Calculated properties

Formula	Space group	System	Theory	Remark	Result	observed
w-aluminium nitride	-	O at the N position, +0.75% biaxial strain in the (0001) plane, 1/18 doping	rSCAN	doubtful: it includes the strain energy of another functional's geometry	substitution energy 0.66 eV	-
Si8C7Ge	Pm	-	r²SCAN	-	unit-cell parameter a 5.539 Å; unit cell dimension b 3.137 Å; length of lattice vector c 10.63 Å; interaxial angle β in the conventional cell 99.89 deg	-
GaAlN2	P3m1	P at the N position (next to 3 Al and 1 Ga), 1 in every 18 substituted	HSE06@PBE	-	theoretical width of the largest electronic gap close to E_F 3.482 eV; theoretical energy gap between occupied and unoccupied states 3.482 eV	-
Ti4SiPd	P-6m2	(11-20) slab, thickness t = 4.5 Å	PBE	-	specific surface energy 1.79 J/m^2	-
HgZnSSe	R3m	(11-20) surface, 8.1 Å film	PBE	doubtful: it includes the strain energy of another functional's geometry	specific surface energy 0.20 J/m^2	-
Al3PAs2	Cm	Cd substituting for Al (site 2 of 6), 1 in 18	r²SCAN	-	theoretical width of the largest electronic gap close to E_F 1.752 eV; theoretical energy gap between occupied and unoccupied states 0.000 eV	-
polar orthorhombic hafnium(IV) oxide	Pca2_1	(100) slab, thickness t = 7.8 Å	HSEsol	doubtful: the cells may differ in a second way, such as a distortion that only some of them made, so their differences needn't come from the stated change	theoretical VBM–CBM gap 5.56 eV	bulk HfO2 (monoclinic, P21/c): band gap = 5.8 eV
TlPb	-	(11-20)-oriented slab, ~10 Å thick ({110} of the parent cubic lattice), outermost Pb replaced by In	PBE	-	work function 3.69 eV	-
MgCd3SSeTe2	Pmm2	-	PET-MAD-S 1.6+D3(BJ) (machine-learned potential)	-	volume 29.8 Å3/atom	-
TaNb	Cmme	(010) slab, thickness t = 9.4 Å	AM05	-	work function 4.30 eV	-
Ga2AsSb	P3m1	(11-20) surface, 10.6 Å film	PBEsol	-	theoretical direct gap E_g,dir 0.782 eV	bulk GaAs0.5Sb0.5 (alloy, F-43m): band gap = 0.81 eV
TiTaSi4	F222	-	PBE	-	N(E) within ~0.4 eV of E_F 0.276 states/eV per atom	-
RbKCu6S4	Cm	-	PET-MAD-S 1.6 (machine-learned potential)	-	volume 18.3 Å3/atom	-
ScAgP2S6	P-31c	Ca at the Sc position, 1 in every 4 substituted	r2SCAN+D3(BJ)	-	unit-cell parameter a 6.177 Å; length of lattice vector c 12.88 Å; mean distance between the dopant and its 6 nearest neighbours 2.802 Å; change in cell volume per atom 1.208 %	-
TiMoN2	P-3m1	C at the N position, 1 in every 18 substituted	PBE	-	N(E) within ~0.4 eV of E_F 0.391 states/eV per atom	-
SrInAl2As	P3m1	Pb substituting for As, 1 in 6	LAK	-	N(E) within ~0.4 eV of E_F 0.286 states/eV per atom	-
Pt3PdBi8	R-3	-	PBE	-	unit-cell parameter a 9.694 Å; length of lattice vector c 11.76 Å; D_calc 12.30 g/cm^3; avg. NN distance r_NN 2.816 Å; average distance from Bi to its 4 nearest neighbors 2.888 Å	-
SrCa3O4	C2/m	-	MACE-MPA-0+D3(BJ) (machine-learned potential)	without LO-TO splitting	highest Γ-point phonon frequency 464 cm^-1	-
Al2PSb	R3m	(11-20) surface, 12.4 Å film	LAK	doubtful: it includes the strain energy of another functional's geometry	specific surface energy 0.63 J/m^2	-
Sb2SeTe2	R3m	nanosheet, 2L	PBE+D3(BJ)	-	hole conductivity effective mass (directional harmonic mean) 0.231 m_e	-
NiFe	Cmmm	-	PET-OMat-S (machine-learned potential)	-	volume 11.2 Å3/atom	NiFe (P4/mmm): volume = 11.49 Å³/atom (diffraction)
HgZn4Se4Te	Imm2	-	PBE	-	compression modulus 50 GPa	-
VMoN2	P-6m2	(11-20) surface, 8.5 Å film	LDA	-	N(E) within ~0.2 eV of E_F 0.466 states/eV per atom	-
YSc2N3	P2/m	O at the N position (site 4 of 4), 1 in every 12 substituted	MACE-MPA-0+D3(BJ) (machine-learned potential)	-	substitution energy -3.37 eV	-
rock-salt lead monoselenide	-	(001) slab, thickness t = 6.2 Å	r²SCAN	-	IP 4.59 eV	-
chalcopyrite CdSnAs2	I-42d	(110) surface, 8.6 Å film	PBEsol	-	specific surface energy 0.54 J/m^2	-
TiTa	Cmmm	(010) slab, thickness t = 13.7 Å	optB88-vdW	-	work function 4.78 eV	-
InAlSb2	Cm	Hf at the In position (site 1 of 2), with 25% hafnium	PBEsol	-	unit-cell parameter a 14.86 Å; unit cell dimension b 4.469 Å; length of lattice vector c 7.803 Å; mean distance between the dopant and its 4 nearest neighbours 2.782 Å; change in cell volume per atom 0.283 %	-
PtGe2	Pnnm	(010) surface, 15.5 Å film	PET-OMAD-S (machine-learned potential)	-	specific surface energy 1.23 J/m^2	-
InGaPAs	I2_12_12_1	-	HSE06	-	theoretical VBM–CBM gap 1.11 eV	-
In4GaAs5	Cm	neutral interstitial O atom, simulation box of 30 atoms	PBE	-	greatest distance moved by any host atom 0.518 Å	-
hexagonal-diamond germanium	-	(10-10) slab, film thickness: 6.9 Å, termination: H	WC	-	IP 4.41 eV	-